DFT results

Task: estimate the r²SCAN result for Ag5H3F2 (C2/m).
Answer: volume per atom 12.0 Å³ per atom

Task: estimate the r²SCAN result for CuGeF6 (P-1) (-1% (001) biaxial strain) (remark: without LO-TO splitting).
Answer: top zone-centre optical mode 658 cm⁻¹

Task: estimate the PBEsol+D3(BJ) result for Mg2CdZnSe4 (R3m).
Answer: mh* (harmonic average over directions) 0.375 m_0

Q: What does HSE give for Cu2ZnGeSe3Te (Cm) (cell parameters taken from Cu2CdGeSe3Te) (remark: doubtful)?
A: The theoretical band gap Eg is 0.56 eV.

Task: estimate the HSE result for ZnY2ScC (P4/mmm).
Answer: softest optical mode frequency at q = 0 (negative if unstable) 85.25 cm⁻¹

Task: estimate the HSE result for TaNbWRu (P4mm).
Answer: softest optical mode frequency at q = 0 (negative if unstable) 113.6 cm⁻¹

Q: What does r²SCAN give for Ta2W3Ru4 (P-3m1) (cell parameters taken from Ta2W3Mo4)?
A: The theoretical band gap Eg is 0.00 eV.

Q: What does GGA-PBEsol give for Sn2Ge3SiN8 (R3m)?
A: The volume per atom is 10.8 Å³ per atom.

Task: estimate the HISS result for Zr2Ti2GeSi (P4mm) (+2% (001) biaxial strain).
Answer: volume per atom 18.2 Å³ per atom

Task: estimate the r²SCAN result for CaPtAs2O8 (C2/m).
Answer: ρ 5.473 g/cm3, unit cell dimension a 8.006 Å, lattice parameter b 5.459 Å, lattice constant c 7.126 Å, β angle of the conventional unit cell 91.73 degrees and ⟨d⟩ from the Ca site to its 6 NNs 2.413 Å

Task: estimate the LAK result for NiAgIn4 (P4/mmm).
Answer: near-Fermi-level density of states (DOS, window half-width ≈ 0.2 eV) 0.338 states/eV per atom

Q: What does HSE give for monoclinic AgCNS (under +3% shear between [010] and [100])?
A: The theoretical band gap Eg is 3.56 eV.
Experiment gives AgCNS (C2/c) a band gap of 3.4 eV (powder, nanostructure, diffuse reflectance).

Q: What does RS-DDH give for YHOSe (P21/m)?
A: The theoretical band gap Eg is 3.47 eV.

Task: estimate the TPSS result for NiAl (Pmmn) (on the lattice of NiSi).
Answer: near-Fermi-level density of states (DOS, window half-width ≈ 0.2 eV) 0.542 states/eV per atom and average band velocity magnitude at EF 4.893 10⁵ m/s

Task: estimate the mBJ result for AlB2As2Sb (P3m1).
Answer: theoretical band gap Eg 0.85 eV

Task: estimate the r²SCAN result for TaPd2 (Immm).
Answer: intrinsic resistivity at 300 K 16.1 μΩ cm

Q: What does evGW@r²SCAN give for GaMoO4F (P4/nmm) (P = 4 GPa)?
A: The theoretical direct band gap is 6.597 eV.

Task: estimate the r²SCAN result for FeRhCoSi (F-43m) (-1% uniaxial strain parallel to [001]).
Answer: ρ 8.405 g/cm3, ⟨dNN⟩ 2.508 Å, shortest center-to-vertex distance in the Si coordination polyhedron 2.508 Å, distance from silicon to the furthest atom in its first coordination sphere 2.508 Å and average lateral strain 0.401 %

Task: estimate the GGA-PBEsol result for Na2SrSiO4 (I-42m).
Answer: conduction-band effective mass 0.41 m_0

Q: What does HSE give for TiZrSn2Bi2 (P4mm)?
A: The softest optical mode frequency at q = 0 (negative if unstable) is 66.38 cm⁻¹.

Q: What does PBEsol+DMFT give for SrMn2Bi2 (P-3m1) (cell parameters taken from CaMn2Bi2)?
A: The largest screened d-shell local moment in the paramagnetic phase is 3.978 Bohr magnetons and the instantaneous d-shell moment (maximum over sites) is 4.048 Bohr magnetons.

Task: estimate the r²SCAN result for Tl2PdHgBr6 (C2/m) (on the lattice of Tl2PdHgCl6).
Answer: softest optical mode frequency at q = 0 (negative if unstable) 30.91 cm⁻¹, average ε∞ 6.082 and n_avg (long-wavelength limit, mean over directions) 2.466

Task: estimate the TM result for SnGeSi4 (P3m1) (P = 4 GPa).
Answer: volume per atom 21.4 Å³ per atom

Q: What does GGA-PBEsol give for LiAlSn2O6 (R3)?
A: The softest optical mode frequency at q = 0 (negative if unstable) is 171.0 cm⁻¹, the average ε∞ is 4.157, the n_avg (long-wavelength limit, mean over directions) is 2.039 and the linear birefringence (e-ray index minus o-ray index) is -0.011.